| compound | symmetry | functional | formation enthalpy [eV atom⁻¹] | lab value |
|---|---|---|---|---|
| RhSn3V12 | Pmmm, orthorhombic | r2SCAN | -0.16 | - |
| KLa5S8 | I-4 | r2SCAN | -2.42 | - |
| N2Sc3Zn | P63/mmc, hexagonal | r2SCAN | -1.49 | - |
| arsenic trichloride | P212121, orthorhombic | r²SCAN+rVV10 | -0.91 | - |
| AlMnTi2 | P4/mmm, tetragonal | r2SCAN | -0.32 | - |
| NbNi2Pt6 | C2/m, monoclinic | r2SCAN | -0.35 | - |
| SbP3Se9 | Cc | r²SCAN+rVV10 | -0.01 | - |
| B2LiRu2 | P4/mbm, tetragonal | r2SCAN | -0.36 | - |
| Zr4AlC2S | P-6m2 | r2SCAN | -1.15 | - |
| La8RhIr3Au3 | R-3m | r2SCAN | -0.82 | - |
| Rb2NaIn3Br6 | C2/m | r²SCAN+rVV10 | -1.28 | - |
| C5H16N2O11S2U | P-1, triclinic | r²SCAN+rVV10 | -0.97 | - |
| Gd2MgO6Pt | P21/c, monoclinic | r2SCAN | -2.72 | - |
| BaK2Se4Th | P2/m, monoclinic | r²SCAN+rVV10 | -1.96 | - |
| LiNpPb2Te4 | P2/m, monoclinic | r²SCAN+rVV10 | -0.85 | - |
| AuPt2Y3Zn3 | P-62m, hexagonal | r2SCAN | -0.94 | - |
| Rb3S6TiU2 | C2/m, monoclinic | r²SCAN+rVV10 | -1.69 | - |
| CuSc5Se8 | F-43m, cubic | r2SCAN | -1.73 | - |
| KLaSTe | R3m, rhombohedral | r²SCAN+rVV10 | -1.95 | - |
| NbPd6Au2 | P42/mnm | r2SCAN | -0.28 | - |
| Co2F8MgNa | Cmmm, orthorhombic | r²SCAN+U | -2.77 | - |
| Zr2NiPtSn2 | Pm | r2SCAN | -0.94 | - |
| C17H18O3 | P-1, triclinic | r²SCAN+rVV10 | -0.17 | - |
| Ce2HN2 | P-3m1, trigonal | r2SCAN | -1.38 | - |
| Au4Ca2Ga3In | P-4m2, tetragonal | r2SCAN | -0.60 | - |
| As2FrNa5 | Immm, orthorhombic | r²SCAN+rVV10 | -0.48 | - |
| La2NiSi | Amm2 | r2SCAN | -0.57 | - |
| CoZn8 | I4/mmm, tetragonal | r2SCAN | 0.02 | - |
| AcK3Pr2S6 | C2/m, monoclinic | r²SCAN+rVV10 | -2.15 | - |
| Hf3Ir12Sc | P4/mmm, tetragonal | r2SCAN | -0.80 | - |
| AsIr3La8Te4 | R-3m, rhombohedral | r²SCAN+rVV10 | -1.43 | - |
| 10M martensite GaMnNi2 | C2/m, monoclinic | r2SCAN | -0.39 | GaMnNi2 (Fm-3m): formation enthalpy = -119.2 kJ/mol, or -0.3089 eV/atom (298 K, direct reaction calorimetry) |